{"compound": "MgAgCl3", "space_group": "R-3", "system": "(11-20) surface, 13.0 Å film", "method": "r2SCAN+D3(BJ)", "CBM depth below vacuum [eV]": 3.81}
{"compound": "Hf6NO", "space_group": "#148", "method": "r²SCAN", "formation energy per atom [eV per atom]": -1.25}
{"compound": "InSbS", "space_group": "#12", "system": "sheet, layer count 1", "method": "mTASK", "valence band maximum below the vacuum level [eV]": 5.48}
{"compound": "Li2PbSnS2Se2", "space_group": "#5", "system": "neutral vacancy on the S sublattice, 32-atom supercell, referenced to the pure elements", "method": "HSE", "remark": "doubtful: it includes the strain energy of another functional's geometry", "E_form [eV]": 1.46}
{"compound": "Ti2CrZn", "space_group": "P4/mmm", "system": "Ta substituting for Ti, 1 in 16", "method": "r2SCAN+SOC", "substitution energy E_sub [eV]": 0.14}
{"compound": "TiPd2", "space_group": "#139", "system": "Ga atom occupying a Pd lattice site, 1 out of 18", "method": "rMS-RPBEl", "DOS near EF (about ±0.4 eV) [states/eV per atom]": 0.552}
{"compound": "Ba2Pt6AlP", "space_group": "#166", "system": "(11-20) surface plane, slab thickness = 13.1 Å", "method": "SOGGA", "workfunction [eV]": 4.30}
{"compound": "La3Ni2Ge2", "space_group": "#71", "system": "(1 0 0) surface plane, slab thickness = 4.3 Å", "method": "r²SCAN", "surface energy [J/m²]": 1.09}
{"compound": "MoPbO4", "space_group": "#109", "method": "HSE", "remark": "doubtful: it includes the strain energy of another functional's geometry", "formation energy per atom [eV per atom]": -1.49, "observed": "MoPbO4 (wulfenite, I41/a): formation enthalpy -1051.9 kJ/mol, or -1.817 eV/atom (298.15 K)"}
{"compound": "CuGa2Te4", "space_group": "I-42m", "method": "PET-OMAD-S (machine-learned potential)", "remark": "without LO-TO splitting", "highest Γ-point phonon frequency [cm-1]": 224}
{"compound": "NbAgGe2", "space_group": "#129", "method": "r2SCAN+D3(BJ)-ATM", "DOS near EF (about ±0.4 eV) [states/eV per atom]": 0.299}
{"compound": "Sb3Se2", "space_group": "#166", "system": "neutral native Sb interstitial, 35-atom supercell, Sb-rich conditions", "method": "r2SCAN+D3(BJ)", "E_form [eV]": 0.74}
{"compound": "Ag2SnSe3", "system": "(010) film, about 13 Å thick ({110} on the underlying cubic axes), with S for the outermost Se", "method": "r²SCAN", "workfunction [eV]": 5.19}
{"compound": "RbLiCrO4", "space_group": "#159", "system": "Cl atom occupying an O lattice site (5-fold site), 1 out of 24", "method": "r²SCAN", "cell parameter a [Å]": 5.417, "lattice parameter c [Å]": 9.367, "mean dopant–nearest-neighbour distance [Å]": 2.199, "ΔV_atom/V_atom [%]": 3.976}
{"compound": "zincblende aluminum antimonide", "method": "SOGGA11", "refractive index difference ne − no": 0.000}
{"compound": "Yb9Si13Ge2", "space_group": "Cm", "system": "middle pair", "method": "HSEsol", "remark": "doubtful: it includes the strain energy of another functional's geometry", "pair interaction energy (negative = attractive) [eV]": -0.008}
{"compound": "SnAsTe3", "space_group": "#160", "system": "sheet, layer count 1", "method": "r2SCAN+rVV10", "average nearest-neighbour interatomic distance [Å]": 2.899, "vertical distance between the top and bottom atoms [Å]": 7.138, "cell parameter a [Å]": 4.103}
{"compound": "CdAl4P4Se", "space_group": "#160", "system": "Sb atom occupying a Se lattice site, 1 out of 4", "method": "r2SCAN+rVV10", "remark": "doubtful: the moment doesn't fit the electron count, so bands are partly filled on this k-mesh", "total spin moment ms of the cell [μ_B]": 0.778, "maximum spin magnetic moment on a single atom [μ_B]": 0.221}
{"compound": "AgAs2", "space_group": "#14", "system": "(0 0 1) surface plane, slab thickness = 11.5 Å", "method": "r²SCAN", "remark": "doubtful: it includes the strain energy of another functional's geometry", "surface energy [J/m²]": 0.85}
{"compound": "Ta3Ge2", "space_group": "#127", "system": "(1 0 0) surface plane, slab thickness = 10.2 Å", "method": "r2SCAN+SOC", "surface energy [J/m²]": 2.14}
{"compound": "YAg2Al", "space_group": "#225", "method": "GGA-PBEsol", "mean atomic volume [Å³ per atom]": 19.1}
{"compound": "YMn8Fe4", "space_group": "#139", "system": "neutral antisite Fe on the Mn sublattice (14-fold site), 26-site supercell", "method": "HSE", "DOS near EF (about ±0.4 eV) [states/eV per atom]": 0.480, "near-EF spin polarization [%]": -45.78, "total spin moment ms of the cell [μ_B]": 81.05, "maximum spin magnetic moment on a single atom [μ_B]": 4.061}
{"compound": "Ti4FeCoIn2", "space_group": "#2", "method": "HSE03", "computed bandgap energy [eV]": 0.00}
{"compound": "Hf3Zn3N", "space_group": "#227", "system": "Sr atom occupying a Hf lattice site, 1 out of 12", "method": "BEEF-vdW", "remark": "doubtful: it includes the strain energy of another functional's geometry", "substitution energy E_sub [eV]": 2.21}
{"compound": "wurtzite gallium(III) arsenide", "space_group": "#186", "system": "B atom occupying a Ga lattice site, 1 out of 18", "method": "r²SCAN", "cell parameter a [Å]": 3.960, "lattice parameter c [Å]": 6.527, "mean dopant-site bond length (CN = 4) [Å]": 2.167, "ΔV_atom/V_atom [%]": -2.555}
{"compound": "CsGaSe2", "space_group": "C2/c", "method": "HSE", "computed lowest direct bandgap [eV]": 3.487}
{"compound": "rhombohedral BFO", "system": "Rh atom occupying a Bi lattice site, 1 out of 8", "method": "HSE", "computed largest Eg near the Fermi energy [eV]": 3.080, "computed E_LUMO − E_HOMO [eV]": 3.080, "total spin moment ms of the cell [μ_B]": 0.000, "maximum spin magnetic moment on a single atom [μ_B]": 4.074}
{"compound": "PtGeTe", "space_group": "P213", "system": "(001) surface, 15.6 Å film", "method": "HSE", "CBM depth below vacuum [eV]": 4.76}
{"compound": "BaEu2NiO5", "space_group": "#71", "system": "(1 0 0) surface plane, slab thickness = 7.5 Å", "method": "r²SCAN", "workfunction [eV]": 3.12}
{"compound": "CaLaCuTe3", "space_group": "#11", "method": "GGA-PBEsol", "computed lowest direct bandgap [eV]": 0.332}
{"compound": "MgZrAuIn", "space_group": "F-43m", "method": "SOGGA", "remark": "doubtful: the average over energy may be far from the value at the Fermi level itself, and can even change the other way", "DOS near EF (about ±0.4 eV) [states/eV per atom]": 0.662}
{"compound": "B3 magnesium telluride", "system": "Sn atom occupying a Te lattice site, 1 out of 27", "method": "HSE", "remark": "doubtful: the run may have ended in a false, metastable or unconverged electronic or spin state", "computed largest Eg near the Fermi energy [eV]": 0.989, "observed": "undoped MgTe (F-43m): band gap 3.6 eV"}